Calculated properties

With rSCAN, we obtain for hcp Pt in P63/mmc an average volume per atom of 15.5 Å3/atom. Experiment gives Pt (Fm-3m) a volume of 15.08 Å³/atom (diffraction).

Calculations on ordered In0.6Ga0.4P0.4As0.6 in R3m (under an applied pressure of 1 GPa) with PBE0 yield a calculated Eg of 1.37 eV.